Simulation summary

At the rev-vdW-DF2 level, orthorhombic Ba2SiO4 in Pnma, orthorhombic shows a formation energy of -3.17 eV/atom. When Ba2SiO4 (Pnma) is measured, the formation enthalpy is -2287.8 kJ/mol (298 K). According to MS2, galenobismutite (PbBi2S4) has an orientation-averaged shear modulus G of 19.7 GPa, a polycrystalline elastic modulus E of 47.4 GPa, an isotropic Poisson ratio ν of 0.202, an elastic stiffness c11 of 29.1 GPa, an elastic stiffness c12 of 27.9 GPa and an elastic stiffness c13 of -2.7 GPa. According to HSEsol, B3 Cs1 Ge1 O7 in Pna21, orthorhombic has a formation energy of -2.39 eV/atom. At the GGA-PBEsol level, Na1 O5 V2 in Pmmn, orthorhombic shows an a of 3.576 Å, a length of lattice vector b of 11.233 Å and a unit-cell edge length c of 4.857 Å. Measurements on it find a = 3.611, b = 11.303, c = 4.753 Å (diffraction, on the paper's own axes). At the r²SCAN+D3 level, β-SiC shows a long-wavelength transverse optical (TO) phonon frequency of 807 cm⁻¹. As measured, it has a zone-centre TO phonon of 796 cm⁻¹ (3C, bulk value). At the revPBE+D3 level, F6 Rb2 Zr1 in P-3m1, trigonal shows a calculated smallest valence-to-conduction band separation at the same k-point of 6.94 eV. At the r²SCAN+rVV10 level, Nb2 S11 Tl4 in P-1, triclinic shows a formation energy of -0.66 eV/atom. According to r²SCAN+rVV10, Ta2AlC MAX phase in P63/mmc has a B_0 of 212 GPa. Experimentally, it has a bulk modulus of 251 GPa (MAX phase). At the BLYP level, β-UO3 (remark: it relaxed far from the starting structure) shows a formation energy of -3.16 eV/atom. As measured, UO3 (P21) has a formation enthalpy of -292.6 kcal/mol (β, 298 K, solution calorimetry). At the r²SCANh level, cubic TlMnCl3 shows a formation energy of -1.54 eV/atom. According to revPBE+D3, Cl4 Cu1 Rb2 in Cmce, orthorhombic has an elastic stiffness c33 of 26.9 GPa, an elastic stiffness c44 of 12.3 GPa and an elastic stiffness c66 of 3.4 GPa. According to r²SCAN+rVV10, Eu1 K1 P1 Se4 in P21/m, monoclinic has an a of 6.797 Å, a length of lattice vector b of 6.902 Å, a unit-cell edge length c of 8.912 Å and a lattice angle β of 107.77 degrees. Measurements on it find a = 6.847, b = 6.952, c = 9.044 Å (crystal structure refinement, on the paper's own axes). At the revPBE+D3 level, wurtzite AlN in P63mc shows an a of 3.102 Å and a unit-cell edge length c of 4.964 Å. Experimentally, it has a = 3.11, c = 4.98 Å (wurtzite, 300 K). At the r²SCAN+D3 level, Br1 Na1 O3 in P213, cubic shows a high-frequency dielectric constant of 2.72. According to LDA, B4 Tb1 in P4/mbm, tetragonal has a formation energy of -0.64 eV/atom. According to r²SCAN+D4, A15 Nb3Ge has a net spin moment of 0.13 Bohr magnetons per atom. According to RPBE, alpha-Cd3P2 in P42/nmc, tetragonal has a formation energy of -0.10 eV/atom. Measurements on it find a formation enthalpy of -100.9 kJ/mol (298 K). According to revPBE, Be3Al2Si6O18 in P6/mcc has a high-frequency dielectric constant of 2.53. At the BLYP level, zircon DyVO4 shows a formation energy of -3.21 eV/atom. At the r²SCAN0 level, paratellurite (TeO2) shows a formation energy of -0.99 eV/atom. Measurements on TeO2 (P41212) find a formation enthalpy of -77.69 kcal/mol (298 K). According to r²SCAN, Br5 Rb1 Sn2 in I4/mcm, tetragonal has a formation energy of -1.16 eV/atom. According to RPBE, kyawthuite (BiSbO4) in C2/c (remark: of the electrons alone, at long wavelengths) has a refraction index of 2.35 and a birefringence magnitude of 0.189. According to PBE+D3, delta′-LiAl3 in Pm-3m, cubic has an orientation-averaged shear modulus G of 49.8 GPa, a polycrystalline elastic modulus E of 121 GPa, an isotropic Poisson ratio ν of 0.217, an elastic stiffness c11 of 146 GPa, an elastic stiffness c12 of 34.1 GPa and an elastic stiffness c13 of 34.1 GPa. At the BLYP level, Cd1 Cu3 O12 Ti4 in Im-3, cubic (remark: in its own antiferromagnetic order) shows a net spin moment of 0.00 Bohr magnetons per atom.